Computed values

trigonal ordered HgS<sub>0.875</sub>Se<sub>0.125</sub> (space group P3m1) by Stillinger-Weber (force field) (remark: without LO-TO splitting) => highest phonon wavenumber at q = 0 (without LO–TO splitting) 347 cm⁻¹
tetragonal CaAl<sub>2</sub>HfO<sub>6</sub> (space group P4/mmm) by DFT (PBE) (remark: without LO-TO splitting) => highest phonon wavenumber at q = 0 (without LO–TO splitting) 811 cm⁻¹
wurtzite ZnTe (space group P63mc), +3% biaxial strain in the (0001) plane, other dimensions held by DFT (PBEsol) (remark: without LO-TO splitting) => highest phonon wavenumber at q = 0 (without LO–TO splitting) 168 cm⁻¹ [experiment: unstrained ZnTe (zinc blende, F-43m): highest zone-centre phonon 177 cm⁻¹ (single crystal, 300 K, off-resonance Raman)]
trigonal Ni<sub>3</sub>Ag<sub>2</sub>Cu (space group P3m1) by PET-OMat-S (machine-learned potential) (remark: without LO-TO splitting) => highest phonon wavenumber at q = 0 (without LO–TO splitting) 272 cm⁻¹
zinc-blende Si<sub>0.5</sub>Ge<sub>0.5</sub> by CHGNet 0.3.0+D3(BJ) (machine-learned potential) (remark: without LO-TO splitting) => highest phonon wavenumber at q = 0 (without LO–TO splitting) 278 cm⁻¹ [experiment: Si0.5Ge0.5 (diamond-type random alloy, Fd-3m): highest zone-centre phonon 490 cm⁻¹ (film, 300 K, Raman scattering)]
trigonal Sc<sub>2</sub>CCl<sub>2</sub> (space group P-3m1), lattice fixed to that of Ti<sub>2</sub>CCl<sub>2</sub> by rVV10 (remark: without LO-TO splitting) => highest phonon wavenumber at q = 0 (without LO–TO splitting) 653 cm⁻¹
MgGeN2 (space group R-3m), -1.6% uniaxial strain along [0001] by DFT (PBE) (remark: without LO-TO splitting) => highest phonon wavenumber at q = 0 (without LO–TO splitting) 662 cm⁻¹
Li2AuP (space group P63/mmc), +2.4% biaxial strain in the (0001) plane by DFT (PBEsol) (remark: without LO-TO splitting) => highest phonon wavenumber at q = 0 (without LO–TO splitting) 438 cm⁻¹